First-principles data

MACE-MPA-0 (machine-learned potential) predicts that ordered Mg0.5Zn0.25Hg0.25S0.25Te0.75 (Pmm2) (+1% biaxial strain in the (001) plane) has a cell volume per atom of 31.4 Å3/atom.

DFT-PBE gives Mg3SbBi (P3m1) (-1.6% biaxial strain in the (0001) plane) a cell volume per atom of 27.4 Å3/atom.

rev-vdW-DF2 gives Zr2TiMoS8 (P2/m) (-1% uniaxial strain along [100]) a cell volume per atom of 19.9 Å3/atom.

PET-MAD-S 1.6 (machine-learned potential) predicts that WS3 (Pm-3m) has a cell volume per atom of 25.3 Å3/atom.

DFT-PBE gives ZnS (P3m1) (-2.4% biaxial strain in the (0001) plane) a cell volume per atom of 19.5 Å3/atom. Experimentally, unstrained ZnS (10-layer polytype, P63mc) has a volume of 19.76 Å³/atom (diffraction).

PET-OMat-S (machine-learned potential) gives Cu3Te2 (P4mm) (+4.5% biaxial strain in the (001) plane) a cell volume per atom of 20.6 Å3/atom.

DFT-PBEsol predicts that Ba2SiMnS6 (P-3m1) has a cell volume per atom of 21.4 Å3/atom.

PET-OMAD-S (machine-learned potential) gives MgSiN2 (R3m) a cell volume per atom of 10.9 Å3/atom.